{"compound": "zirconium(IV) selenide", "space_group": "Cmc21", "method": "rVV10", "atomic volume [Å³/atom]": 26.4}
{"compound": "Cl4 Co1 F2 Sn1", "space_group": "P-1", "method": "DFT (r2SCAN)", "calculated band-gap energy [eV]": 1.67}
{"compound": "B2 C1 Ni1 Rh1 Y1", "space_group": "I-4m2", "method": "DFT (r2SCAN)", "ρλ product along [001] [10⁻¹⁶ Ω m²]": 19.02}
{"compound": "ordered Mg0.25Hg0.75S", "space_group": "I-42m", "method": "WC", "remark": "doubtful: the gap is so narrow that the bands may be inverted", "hole eff. mass (directional harmonic avg.) [m_0]": 0.132}
{"compound": "Ag1 Ca1 I1 S1", "space_group": "R-3m", "method": "r2SCAN+D3(BJ)", "lowest Γ-point phonon frequency excluding acoustic modes (imaginary reported as negative) [cm⁻¹]": 33.29}
{"compound": "SnSiO4", "space_group": "Cmmm", "system": "-4.5% biaxial strain in the (001) plane", "method": "DFT (LDA)", "atomic volume [Å³/atom]": 9.3}
{"compound": "Ca4 N2 Se1", "space_group": "Cmcm", "method": "DFT (r2SCAN)", "hole eff. mass (directional harmonic avg.) [m_0]": 1.200}
{"compound": "Ge1 Pb4 Te5", "space_group": "Immm", "method": "DFT (LDA)", "remark": "doubtful: it includes the strain energy of another functional's geometry", "E_form [eV atom⁻¹]": -0.31}
{"compound": "Mg4 Pb1 Se1 Te4", "space_group": "I4/mmm", "method": "DFT (LDA)", "hole eff. mass (directional harmonic avg.) [m_0]": 0.314}
{"compound": "Cl1 F1 K1", "space_group": "I4/mmm", "method": "PBEsol+D3(BJ)", "atomic volume [Å³/atom]": 20.5}
{"compound": "Hg1 Pb1 S2", "space_group": "P-4m2", "system": "at 1 GPa", "method": "hybrid DFT (HSE06)", "lowest Γ-point phonon frequency excluding acoustic modes (imaginary reported as negative) [cm⁻¹]": 19.81}
{"compound": "Ir2Cu2Ni", "space_group": "R-3m", "method": "PBEsol+SOC", "magnetization M [μB per atom]": 0.01}
{"compound": "tetraphosphorus triselenide", "space_group": "Pnma", "method": "DD-RSH-CAM", "calculated minimum direct band gap [eV]": 2.843}
{"compound": "iron palladium", "space_group": "I41/amd", "method": "LAK", "magnetization M [μB per atom]": 1.75, "experimental value": "Fe0.5Pd0.5 (alloy, Fm-3m): saturation moment per atom = 1.586 μB"}
{"compound": "C3 Si2 Ti1", "space_group": "P3m1", "method": "DFT (PBEsol)", "elastic stiffness c33 [GPa]": 405.3, "elastic stiffness c44 [GPa]": 26.07, "VRH Poisson's ratio": 0.337}
{"compound": "ordered Hg0.4Zn0.6S", "space_group": "R3m", "method": "DFT (LDA)", "electron band mass [m_0]": 0.08}
{"compound": "Co1 N1 Zn3", "space_group": "P4/mmm", "method": "DFT (PBEsol)", "magnetization M [μB per atom]": 0.12}
{"compound": "Nb1 Rh2 Ti5", "space_group": "P-4m2", "method": "r2SCAN-L", "E_form [eV atom⁻¹]": -0.39}
{"compound": "Cd2 Se5 Sn4 Te1", "space_group": "P3m1", "method": "hybrid DFT (HSE06)", "remark": "doubtful", "calculated minimum direct band gap [eV]": 0.293}
{"compound": "Be1 Cd2 O3", "space_group": "Imm2", "method": "MACE-MPA-0+D3(BJ) (machine-learned potential)", "lowest Γ-point phonon frequency excluding acoustic modes (imaginary reported as negative) [cm⁻¹]": 67.03}
{"compound": "ordered Ge0.5Si2.5C", "space_group": "Pmm2", "method": "DFT (LDA)", "atomic volume [Å³/atom]": 14.4}
{"compound": "Ba2 Br6 Rb1 Tl1", "space_group": "R3", "method": "WC", "electron band mass [m_0]": 1.21}
{"compound": "Be1 Cd2 S4 Zn1", "space_group": "R3m", "method": "HISS", "calculated band-gap energy [eV]": 3.07}
{"compound": "Pb3GeS3Se", "space_group": "R3m", "method": "HISS", "calculated minimum direct band gap [eV]": 0.938}
{"compound": "P1 Si2 Zr6", "space_group": "P-62m", "method": "r2SCAN+D3(BJ)", "atomic volume [Å³/atom]": 19.1}
{"compound": "β-cristobalite silicon(IV) oxide", "space_group": "I-42d", "system": "+1.6% biaxial strain in the (001) plane", "method": "MS2", "strain energy [meV atom⁻¹]": 0.972, "half-trace of the in-plane stress tensor (compression negative) [GPa]": 0.697}
{"compound": "scandium monoantimonide", "space_group": "P63/mmc", "system": "at 2 GPa", "method": "DFT (PBEsol)", "(ρλ)_ab [10⁻¹⁶ Ω m²]": 32.43, "ρλ product along [001] [10⁻¹⁶ Ω m²]": 51.37}
{"compound": "MgCd2HgTe4", "space_group": "P-42m", "system": "at 2 GPa", "method": "DFT (LDA)", "remark": "without LO-TO splitting", "highest Γ-point phonon frequency [cm⁻¹]": 278}
{"compound": "C1 Si1 V1 Zr1", "space_group": "P-3m1", "system": "on the lattice of TiVCSi", "method": "DFT (r2SCAN)", "average nearest-neighbor distance [Å]": 2.188, "average Zr-site bond length (3 nearest neighbors) [Å]": 2.183}
{"compound": "Cu1 K1 O1", "space_group": "I4/mmm", "method": "DFT (r2SCAN)", "atomic volume [Å³/atom]": 19.5, "experimental value": "volume = 19.82 Å³/atom (diffraction)"}
{"compound": "Pb1 Sn1 Te3 Zn1", "space_group": "Imm2", "method": "DFT (r2SCAN)", "lowest Γ-point phonon frequency excluding acoustic modes (imaginary reported as negative) [cm⁻¹]": -93.57}
{"compound": "In2 Lu1 S2 Te2", "space_group": "Cm", "method": "r2SCAN+SOC", "atomic volume [Å³/atom]": 28.1}